DFT results

V7Si (space group I4/mmm) was studied in MACE-MPA-0 (machine-learned potential), where its volume equals 13 Å^3/atom.

Within r2SCAN, As2 Co2 Mn1 (space group P-3m1) is found to have a volume of 15 Å^3/atom.

Within rev-vdW-DF2, Se10 Sn2 Ti2 Zr1 (space group C2/m) is found to have a volume of 24 Å^3/atom.

Ir8 W1 (space group I4/mmm) was studied in PBEsol, where its volume equals 14 Å^3/atom.

Cu2 Ge1 Hg1 S4 (space group Fmm2) was studied in r2SCAN, where its volume equals 20 Å^3/atom. When Cu2 Ge1 Hg1 S4 (I-42m) is measured, the volume is 19.84 Å³/atom (diffraction).

Within PBEsol, VCo3Ni4 (space group I4/mmm) is found to have a volume of 11 Å^3/atom.

Within PBEsol, Mn1 V4 W3 (space group P4/mmm) is found to have a volume of 14 Å^3/atom.

Within r2SCAN, Br6 Ca1 In2 Pb1 (space group R3) is found to have a volume of 37 Å^3/atom.